Formula  Space group  Case  Functional  Remark  Result  measured
ZnLiRbO2  P3m1  -  MACE-MPA-0 (machine-learned potential)  without LO-TO splitting  highest zone-center phonon frequency 494 cm⁻¹  -
TiNb2RuN4  P-3m1  on the lattice of TiMo2RuN4  GGA-PBEsol  -  resistivity from phonons at 300 K (in the basal plane) 59.82 μΩ cm; resistivity from phonons at 300 K (along c) 171.1 μΩ cm; electron-phonon coupling constant λ 1.158; electrons' mean free path at 300 K 2.012 nm  -
Ba2Zn2SiGe  P-6m2  -  PET-MAD-S 1.6 (machine-learned potential)  -  volume 27.1 Å³ per atom  -
Zn2Cd2SeS3  C2  -  PET-MAD-S 1.6 (machine-learned potential)  -  lowest optical phonon at the zone centre (negative if imaginary) 61.60 cm⁻¹  -
TaVMg2N4  P2/m  -  MS-PBEl  -  net magnetic moment 0.23 μB per atom  -
HfZnO3  R-3  -  GGA-PBEsol  doubtful  hole mass (harmonic mean over directions) 1.564 m_e  -
cubic ZrN  -  (111) plane strained biaxially by -3%  TM  -  resistivity times mean free path, ρλ (in the basal plane) 6.960 10⁻¹⁶ Ω m²; resistivity times mean free path, ρλ (along c) 6.988 10⁻¹⁶ Ω m²; energy relative to the unstrained cell 30.14 meV/atom; mean in-plane stress, positive in tension -14.08 GPa  -
BiAuKCs  Ama2  -  HSE  doubtful  hole mass (harmonic mean over directions) 1.048 m_e  -
YAgTe2  R3m  -  WC  doubtful: it includes the strain energy of another functional's geometry  formation energy -0.62 eV per atom  -
AgSr2O2I  R-3m  -  GGA-PBEsol  -  volume 24.2 Å³ per atom  -
Zn5HgCdSe7  R3m  -  r²SCAN  -  lowest optical phonon at the zone centre (negative if imaginary) 19.22 cm⁻¹  -
NiB  Cmcm  -  HSE  without LO-TO splitting  highest zone-center phonon frequency 799 cm⁻¹  -
ZnAuSc2Si2  P-6m2  in the unit cell of La2AuZnSi2  WC  -  density of states within about 0.2 eV of the Fermi level 0.718 states/eV per atom  -
anti-ThCr2Si2-type BiLa2O2  -  -  vdW-DF-C09  -  density of states within about 0.4 eV of the Fermi level 0.165 states/eV per atom  -
ZnCuAs  P63mc  (11-20) plane strained biaxially by +1.6%  HSE12s  -  volume 18.6 Å³ per atom  -
K3Fr2Cl5  C2/m  -  HSE  -  density 3.222 g/cm³; mean distance to the nearest neighbour 3.179 Å; lattice constant a 16.69 Å; lattice constant b 4.720 Å; lattice constant c 11.95 Å; β of the conventional cell 125.8 °  -
GaAgZr  Amm2  -  HSE12s  -  density of states within about 0.4 eV of the Fermi level 0.501 states/eV per atom  -
Nb  Im-3m  -2% biaxial strain in the (001) plane  SevenNet-0 (machine-learned potential)  -  volume 18.1 Å³ per atom  unstrained Nb (Im-3m): volume = 17.98 Å³/atom (diffraction)
zircon-type LuPO4  I41/amd  -  LAK  -  calculated band gap 6.93 eV  optical gap = 8.6 eV (host exciton creation energy)
bcc Li  -  +1.2% axial strain in the [001] direction  rev-vdW-DF2  -  calculated band gap 0.00 eV  unstrained Li (bcc, Im-3m): band gap = 0 eV (a metal, no gap)
NiHfGe  Pnma  -  PET-OMAD-S (machine-learned potential)  -  volume 14.9 Å³ per atom  -
AlLuY2O  P4/mmm  -  MS0  -  formation energy -1.41 eV per atom  -
Cs3FI2  P-3m1  -  r²SCAN  -  hole mass (harmonic mean over directions) 1.543 m_e  -
Al4P3N  Pm-3m  -  r²SCAN  -  volume 14.3 Å³ per atom  -
AlPdTe4  C2/m  -  r²SCAN+SOC  -  calculated band gap 0.00 eV  -
Al2PAs  P-4m2  -  GFN1-xTB (tight binding)  -  volume 21.5 Å³ per atom  -
Al2NiFe  P4/mmm  -  r²SCAN  without LO-TO splitting  highest zone-center phonon frequency 405 cm⁻¹  -
Al2AuTi3  P4/mmm  in the unit cell of Ti3CuAl2  GGA-PBEsol  -  resistivity times mean free path, ρλ (along c) 18.18 10⁻¹⁶ Ω m²  -
SnK4GeSe2Te2  Pm  -  PET-OMat-S+D3(BJ) (machine-learned potential)  without LO-TO splitting  highest zone-center phonon frequency 248 cm⁻¹  -
SnAg2F6  P-31m  -  GGA-PBEsol  -  lowest optical phonon at the zone centre (negative if imaginary) 28.06 cm⁻¹  -
Sc3La2P4As  Imm2  (010) plane strained biaxially by +2.4%  LDA  -  density of states within about 0.2 eV of the Fermi level 0.130 states/eV per atom  -
Cu2LiPSe4  I-42m  -  HSE  -  calculated band gap 2.06 eV  -